DFT results

PET-MAD-S 1.6 (machine-learned potential) predicts that AgBeSb (silver beryllium antimonide) (No. 186) has an energy of formation of 0.19 eV per atom. DFT-LDA predicts that TiPdSi2 (titanium palladium silicide) (No. 123) has an energy of formation of -0.61 eV per atom. DFT (PBE) predicts that the Ce-Rh-Cd-In compound CeRhCd2In3 (No. 115) (remark: doubtful: it includes the strain energy of another functional's geometry) has an energy of formation of -0.32 eV per atom. MACE-MPA-0 (machine-learned potential) gives CoPt5GeSi5 (Pm) an energy of formation of -0.53 eV per atom. DFT (PBEsol) gives CsCl-type PdCu an energy of formation of -0.11 eV per atom. Experimentally, PdCu (Pm-3m) has a formation enthalpy of -25.3 kJ/mol. PBE+D3(BJ) gives ordered MgBr1.5I0.5 (No. 156) an energy of formation of -1.63 eV per atom. DFT (PBE) predicts that Ca2Hf2GeCl5 (Immm) (remark: doubtful: it relaxed to a cell whose proportions differ from the given one's by over 8%) has an energy of formation of -1.51 eV per atom. revPBE gives LaY2ScO6 (lanthanum yttrium scandium oxide) (No. 156) (remark: doubtful: it includes the strain energy of another functional's geometry) an energy of formation of -3.24 eV per atom. LAK predicts that CuBF4 (No. 63) (remark: doubtful: it includes the strain energy of another functional's geometry) has an energy of formation of -2.46 eV per atom. DFT-LDA gives YSc2In3N6 (yttrium scandium indium nitride) (No. 107) (remark: doubtful: it includes the strain energy of another functional's geometry) an energy of formation of -1.12 eV per atom. r2SCAN+D3(BJ) gives Hg5S4Se (I-4m2) (remark: doubtful: it includes the strain energy of another functional's geometry) an energy of formation of -0.23 eV per atom. DFT (PBE) gives RuCoSi4 (ruthenium cobalt silicide) (No. 166) (remark: doubtful: it includes the strain energy of another functional's geometry) an energy of formation of -0.34 eV per atom. MACE-MPA-0 (machine-learned potential) gives TiTaO4 (titanium tantalum oxide) (No. 166) an energy of formation of -2.83 eV per atom. rVV10 predicts that ordered SnS0.5Se0.5 (No. 31) has an energy of formation of -0.54 eV per atom. PBE+D3(BJ) gives VWSe4 (vanadium tungsten selenide) (No. 187) an energy of formation of -0.62 eV per atom. PET-OMAD-S (machine-learned potential) gives P2Te (No. 129) (remark: doubtful: it includes the strain energy of another functional's geometry) an energy of formation of 0.15 eV per atom. DFT (PBE) gives CaMgCuS3 (calcium magnesium copper sulfide) (No. 189) an energy of formation of -1.04 eV per atom. rev-vdW-DF2 gives In3AlB2N6 (Amm2) an energy of formation of -0.02 eV per atom. DFT (PBEsol) predicts that Ba4SnZr5O15 (Cmmm) (remark: doubtful: it includes the strain energy of another functional's geometry) has an energy of formation of -3.32 eV per atom. DFT (PBEsol) predicts that CrTaO4 (chromium tantalum oxide) (No. 65) has an energy of formation of -2.52 eV per atom. vdW-DF-cx predicts that RuPdGeSi (No. 31) (remark: doubtful: it includes the strain energy of another functional's geometry) has an energy of formation of -0.44 eV per atom. RPBE predicts that SiC (No. 15) has an energy of formation of 0.46 eV per atom. Measurements on SiC (phase not stated) find a formation enthalpy of -15 kcal/mol, or -0.325 eV/atom (298 K). PET-OMat-S (machine-learned potential) predicts that ordered ReS1.5Te0.5 (No. 156) (remark: doubtful: it includes the strain energy of another functional's geometry) has an energy of formation of -0.13 eV per atom. PET-OMAD-S (machine-learned potential) predicts that K3SbS3 (No. 161) has an energy of formation of -0.98 eV per atom.